Q: What does WC give for FeRuRhGe (F-43m)?
A: The DOS within ~0.2 eV of EF is 0.791 states/eV per atom, the average Fermi velocity is 2.023 10⁵ m/s, the spin polarization around the Fermi energy is -73.17 % and the max. atomic spin moment ms is 3.039 μ_B.

Q: What does DFT-HSE06 give for Ga1 Ta1 W2 (No. 123) (same cell size and shape as TaV2Ga)?
A: The DOS within ~0.2 eV of EF is 0.502 states/eV per atom and the average Fermi velocity is 4.286 10⁵ m/s.

Task: estimate the DFT (LDA) result for Ge1 Nb1 Ni1 (No. 186) (same cell size and shape as ZrNiGe).
Answer: DOS within ~0.2 eV of EF 0.776 states/eV per atom

Q: What does DFT-r2SCAN give for SnGe (P-6m2) (-1% uniaxial strain along [0001])?
A: The DOS within ~0.2 eV of EF is 0.029 states/eV per atom, the E_strained − E_unstrained is 1.197 meV atom⁻¹ and the axial stress under uniaxial loading (tensile positive) is -1.206 GPa.

Task: estimate the optPBE-vdW result for As1 Nb3 (No. 223).
Answer: DOS within ~0.2 eV of EF 0.600 states/eV per atom

Q: What does TASK give for Ge1 Pt1 Si1 (No. 129)?
A: The DOS within ~0.2 eV of EF is 0.274 states/eV per atom.

Q: What does r²SCAN+D3(BJ) give for S1 Se3 Te2 Zr3 (No. 156)?
A: The DOS within ~0.2 eV of EF is 0.180 states/eV per atom.

Task: estimate the DFT-HSE06 result for Pt5Au (P4/mmm).
Answer: DOS within ~0.2 eV of EF 0.657 states/eV per atom

Q: What does DFT-HSE06 give for Mo1 P2 V1 (No. 164)?
A: The DOS within ~0.2 eV of EF is 0.309 states/eV per atom, the average Fermi velocity is 5.272 10⁵ m/s, the GH is 161.9 GPa, the E_VRH is 391.5 GPa, the elastic stiffness constant C11 is 346.1 GPa and the elastic stiffness constant C12 is 121.1 GPa.

Task: estimate the AM05 result for Au3 Fe1 (No. 59) (same cell size and shape as TaAu3).
Answer: DOS within ~0.2 eV of EF 0.822 states/eV per atom, spin polarization around the Fermi energy -65.47 % and max. atomic spin moment ms 3.153 μ_B
As measured, unstrained Au3 Fe1 (alloy, Fm-3m) has an ordered moment of 3 μB (for Fe, SQUID magnetometry).

Task: estimate the r²SCAN-L result for Cu1 Ir2 Rh1 (No. 119).
Answer: DOS within ~0.2 eV of EF 1.015 states/eV per atom and average Fermi velocity 3.680 10⁵ m/s

Q: What does r²SCAN+SOC give for Ge2 Sn1 (No. 164) (+1% biaxial strain in (0001), no Poisson relaxation)?
A: The DOS within ~0.2 eV of EF is 0.036 states/eV per atom, the E_strained − E_unstrained is 2.384 meV atom⁻¹ and the direction-averaged in-plane stress σip (positive for tension) is 1.397 GPa.

Q: What does DFT-r2SCAN give for Co3 Rh1 (No. 221) (same cell size and shape as Ir3Rh)?
A: The DOS within ~0.2 eV of EF is 0.830 states/eV per atom, the average Fermi velocity is 3.921 10⁵ m/s, the spin polarization around the Fermi energy is -73.79 % and the max. atomic spin moment ms is 2.197 μ_B.

Q: What does BLYP give for Au1 Ru1 V1 Zn1 (No. 216)?
A: The DOS within ~0.2 eV of EF is 1.151 states/eV per atom, the average Fermi velocity is 2.305 10⁵ m/s, the spin polarization around the Fermi energy is 37.64 % and the max. atomic spin moment ms is 1.353 μ_B.

Task: estimate the optB86b-vdW result for Sc2 V1 Zn1 (No. 123) (same cell size and shape as Sc2NbZn).
Answer: DOS within ~0.2 eV of EF 1.259 states/eV per atom

Task: estimate the DFT-r2SCAN result for Al3 Rh1 (No. 221).
Answer: DOS within ~0.2 eV of EF 0.268 states/eV per atom and average Fermi velocity 6.695 10⁵ m/s

Q: What does r²SCAN+SOC give for In2SnS (R-3m)?
A: The DOS within ~0.2 eV of EF is 0.416 states/eV per atom and the average Fermi velocity is 8.966 10⁵ m/s.

Task: estimate the DFT-HSE06 result for Co1 Si1 Zn1 (No. 11).
Answer: DOS within ~0.2 eV of EF 0.296 states/eV per atom

Q: What does HSEsol give for Rh1 Ta1 (No. 123)?
A: The DOS within ~0.2 eV of EF is 0.569 states/eV per atom and the average Fermi velocity is 8.302 10⁵ m/s.

Q: What does HISS give for ordered AlSnSe1.5S0.5 (No. 42) (-1.5% axial strain in the [010] direction)?
A: The DOS within ~0.2 eV of EF is 0.213 states/eV per atom, the E_strained − E_unstrained is 0.408 meV atom⁻¹ and the axial stress under uniaxial loading (tensile positive) is -0.438 GPa.

Q: What does N12 give for ordered Si1.5Ge0.5C (No. 119) ((100) in-plane biaxial strain of -3%)?
A: The DOS within ~0.2 eV of EF is 0.152 states/eV per atom, the E_strained − E_unstrained is 14.95 meV atom⁻¹ and the direction-averaged in-plane stress σip (positive for tension) is -4.589 GPa.

Task: estimate the r²SCAN+rVV10 result for Cu1 Mn1 Zn6 (No. 123) ((001) in-plane biaxial strain of +2%).
Answer: DOS within ~0.2 eV of EF 0.264 states/eV per atom, max. atomic spin moment ms 3.659 μ_B and direction-averaged in-plane stress σip (positive for tension) 1.969 GPa

Task: estimate the DFT-HSE06 result for Ag2 Au3 Zn1 (No. 123).
Answer: DOS within ~0.2 eV of EF 0.226 states/eV per atom, GH 26.24 GPa, E_VRH 73.27 GPa, elastic stiffness constant C11 154.9 GPa, elastic stiffness constant C12 82.56 GPa and elastic stiffness constant C13 113.2 GPa

Q: What does BEEF-vdW give for Pt3 Ru2 (No. 166) ((0001) in-plane biaxial strain of +2.4%)?
A: The DOS within ~0.2 eV of EF is 1.255 states/eV per atom, the E_strained − E_unstrained is 25.47 meV atom⁻¹ and the direction-averaged in-plane stress σip (positive for tension) is 10.51 GPa.